We ran DFT (PBE) on Be2C (space group Fm-3m) and found that its theoretical band gap is 1.99 eV. When rock-salt SrO (space group Fm-3m) is calculated with DFT-LDA, the volume is 16.2 Å³ per atom. As measured, it has a volume of 17.01 Å³/atom (diffraction).